Calculated properties

Sc₂CoGa (P4/mmm); hybrid DFT (HSE06); net moment 0.28 μB/atom
RuNb₃CrN₅ (Imm2); DFT (r2SCAN); net moment 0.34 μB/atom
CoFePtNi (P4mm); rSCAN; net moment 1.56 μB/atom; vs lab value: Fe0.25Co0.25Ni0.25Pt0.25 (alloy, Fm-3m): saturation moment per atom = 1.464 μB (magnetization isotherm at 50 K)
Dy₃Li₃Si₂Ge (P-62m), lattice parameters set to Dy₃Ag₃Si₂Ge values; DFT (PBEsol); net moment 1.63 μB/atom
L12 CoPt₃; MN15-L; net moment 0.90 μB/atom; vs lab value: saturation moment per atom = 0.7 μB
NiV2S4 (C2/m), on the lattice of NiAl2S4; hybrid DFT (HSE06) (remark: doubtful: the cells may be in different spin or electronic states, so their differences needn't come from the stated change); net moment 0.00 μB/atom
Gd₂Ni₂In (P4/mbm); DFT (PBEsol); net moment 2.83 μB/atom
ZrNi7 (P-6m2), on the lattice of NbNi7; GAM; net moment 0.22 μB/atom